- 1T-HfSe2: HSE06 calculated band gap E_g 1.05 eV; vs experiment: band gap = 1.1 eV
- cubic LaAlO3 in No. 221: PBE unit-cell parameter a 3.812 Å, volumetric mass density 6.409 g/cm3, average distance from each atom to its closest neighbor 2.064 Å, d_min(O–first shell) 1.906 Å, largest O–ligand distance in the first coordination shell 1.906 Å; vs experiment: a = 3.79 Å (perovskite, cubic perovskite cell); LaAlO3 (rhombohedral perovskite, R-3c): density = 6.51 g/cm³
- GeSi3 in P3m1, -2.4% biaxial strain in the (0001) plane: GFN1-xTB (tight binding) (remark: without LO-TO splitting) highest optical phonon frequency at Γ 478 1/cm; vs experiment: Si0.75Ge0.25 (diamond-type random alloy, Fd-3m): highest zone-centre phonon = 502 cm⁻¹ (film, 300 K, Raman scattering)
- SrCaTiSnO6 in No. 47: MACE-MPA-0 (machine-learned potential) (remark: without LO-TO splitting) highest optical phonon frequency at Γ 781 1/cm
- LiBiWO6 in Imma: vdW-DF-C09 electron effective mass 0.81 m_0
- NaKClI in No. 160, under 2 GPa pressure: PBE unit-cell parameter a 4.381 Å, c-axis length 21.92 Å, volumetric mass density 3.069 g/cm3, average distance from each atom to its closest neighbor 3.009 Å, mean distance d_avg of the 6 nearest atoms from the K site 3.239 Å
- V2O5 in No. 65: PBEsol mean atomic volume 11.3 Å³ per atom; vs experiment: V2O5 (Pmmn): volume = 12.80 Å³/atom (292 K, diffraction)
- WMo3S2Se6 in No. 8, (100) in-plane biaxial strain of -4.5%: GLLB-SC harmonic mean of the directional hole effective masses 0.806 m_0